DFT results

Q: What does r2SCAN+D4 give for the Pt14Te25(001) surface (space group Cm) (slab: large)?
A: The adsorption energy of OH by the try's functional is 0.01 eV.

Task: estimate the r2SCAN result for W3Re2C4 (space group P6_3/mmc).
Answer: volume 10.8 Å³/atom

Q: What does r2SCAN give for Mg2Ti3O8 (space group P6_3mc)?
A: The volume is 10.9 Å³/atom.

Task: estimate the G0W0 from r2SCAN result for CsRbTe (space group F-43m).
Answer: theoretical band gap by G0W0 3.54 eV

When Co2Si (Pnma) is measured, the volume is 10.89 Å³/atom (diffraction).
Task: estimate the r2SCAN result for Co2Si (dicobalt silicide) (space group I4/mcm).
Answer: volume 11.0 Å³/atom

Q: What does the study of adsorption in HSE06 (starting from r2SCAN+rVV10's structures) give for the BaHgSe2(112) surface (space group I4/mcm)?
A: The adsorption energy of O by HSE06 is 1.75 eV, the adsorption energy of S by HSE06 is 0.82 eV and the adsorption energy of O less that of S by HSE06 is 0.93 eV.

Task: estimate the r2SCAN result for the (170) surface of PrPtGa2 (space group Cmcm).
Answer: work function 3.17 eV

Task: estimate the r2SCAN+rVV10 result for CsNi3Ge3Si (space group R-3m) (nonmagnetic calculation).
Answer: density 6.11 g/cm³, cohesive energy 4.32 eV/atom and states at Fermi level 0.386 per eV per atom

Q: What does r2SCAN+rVV10 give for InSbSe2 (space group R-3m)?
A: The density is 6.15 g/cm³, the energy above competing phases is 162 meV/atom, the cohesive energy is 3.04 eV/atom and the states at Fermi level is 0.04 per eV per atom.

Task: estimate the r2SCAN result for KZr30Ge6Si2N10Te4 (space group P2/m).
Answer: net magnetic moment 0.00 μB/atom

Task: estimate the r2SCAN result for the LaY(BO3)2(10-14) surface (space group R-3).
Answer: ionization energy 6.08 eV

Q: What does RPBE give for the LiPr2Ni2(011) surface (space group Immm) (remark: on (011), next to Li, Ni and Pr)?
A: The barrier to splitting adsorbed N2 in RPBE is 0.67 eV.